First-principles data

r²SCAN run on V2RuSi (Ama2) finished: unscreened Drude plasma energy = 4.46 eV, lowest plasmon energy ħω_pl = 21.51 eV, percentage of solar radiation absorbed by an opaque slab = 38 %, light transmittance τ_v of a 10 nm layer = 14 %, width of the hyperbolic frequency range = 0.00 eV, average imaginary part of the interband relative permittivity (800–2500 nm) = 43
r²SCAN run on TiTaCo2Ir2Zn2 (P-4m2) finished: computed E_gap with SO coupling = 0.00 eV
r²SCAN run on gadolinium chromium carbide (Gd2Cr2C3) (C2/m) finished: plasma frequency ω_p = 2.02 eV, Fermi velocity v_F (rms) = 2.00 ×10⁵ m/s, bulk resistivity × electron mean free path = 26.1 ×10⁻¹⁶ Ω m², lowest plasma frequency ω_p = 1.40 eV, largest principal plasma frequency = 2.65 eV, product of resistivity and electron mean free path along the most favourable axis = 15.7 ×10⁻¹⁶ Ω m²
r²SCAN run on europium palladium sulfide (EuPd3S4) (Pm-3n) finished: saturation magnetisation μ_0M_s = 0.51 T, P(E_F) = 58 % [lab value: EuPd3S4 (Pm-3): saturation moment per atom = 0.4625 μB (in a saturating field, magnetisation below 3 K)]